1T-SnSe2 in P-3m1 (-2.25% uniaxial strain along [0001], other dimensions held) was studied in GW (G0W0 from PBE), where its theoretical band gap equals 0.55 eV. Experimentally, unstrained SnSe2 (P-3m1) has a band gap of 1.21 eV (300 K, piezoreflectance).

Within SevenNet-l3i5 (machine-learned potential), palladium(II) selenide in P63/mmc, No. 194 is found to have a formation energy per atom of -0.25 eV atom⁻¹.

Within PBE+U, MoEu3C7 in Cmcm, No. 63 is found to have a cell parameter a of 3.879 Å, a cell length b of 13.34 Å and a c-axis lattice parameter of 13.04 Å.

titanium monosilicide in Cmmm, No. 65 (Cmmm starting structure) was studied in MACE-MPA-0 (machine-learned potential), where its average volume per atom equals 14.4 Å3/atom.

Ni3Co3Fe2 in P-4m2, No. 115 (biaxially strained by -1% in the (001) plane) was studied in MEAM (force field), where its total energy per atom referenced to zero strain equals 1.936 meV/atom and its average in-plane stress (tensile positive) equals -2.801 GPa.

ordered CdTe0.5S0.5 in Cm, No. 8 was studied in DFT (r2SCAN), where its theoretical smallest direct gap equals 1.225 eV.

Within DFT (PBEsol), an atomically thin sheet of manganese(II) chloride (constrained to the MgCl2 lattice) is found to have a total magnetic moment per atom of 1.67 μB per atom.

TaRuCaSrO6 in F-43m, No. 216 was studied in DFT (PBEsol), where its formation energy per atom equals -2.54 eV atom⁻¹.

Within DFT (PBE), La2ZnTi3O10 in I-4m2 (+1.6% biaxial strain in the (110) plane) is found to have an out-of-plane strain normal to (110) of -1.162 %.

Within HSE06@PBE, AlGa5P6 in Cm (-1% biaxial strain in the (100) plane) is found to have a theoretical smallest direct gap of 2.423 eV.

Within MACE-MPA-0 (machine-learned potential), AuSbSe2 in R3m is found to have an average volume per atom of 26.9 Å3/atom.

Pb2CoZnS4 in P4/mmm was studied in optB86b-vdW, where its total magnetic moment per atom equals 0.20 μB per atom.

Within DFT (PBE), ReMoO6 in Cmmm (-0.75% biaxial strain in the (100) plane) is found to have a longest center-to-vertex distance in the Mo coordination polyhedron of 1.919 Å and an out-of-plane strain normal to (100) of 0.252 %.

Within DFT (LDA), GaMnGe in P4/nmm, No. 129 is found to have a density of states within about 0.2 eV of the Fermi energy of 0.473 states/eV per atom, a spin polarization P close to the Fermi level of 26.00 % and a largest local magnetic moment (spin contribution) of 2.473 μB. Experiment gives it an ordered moment of 1.66 μB (Cu2Sb type, for Mn, M(I) site).

AgNbS3 in R3c was studied in DFT (PBEsol), where its cell parameter a equals 6.338 Å, its c-axis lattice parameter equals 16.92 Å, its calculated density equals 5.025 g/cc, its mean NN distance equals 2.364 Å, its shortest Nb–X distance (X in the first shell) equals 2.320 Å and its longest center-to-vertex distance in the Nb coordination polyhedron equals 2.616 Å.

Within DFT (PBE), In2HfZrSi2 in P-3m1 (at 8 GPa) is found to have an average volume per atom of 18.2 Å3/atom.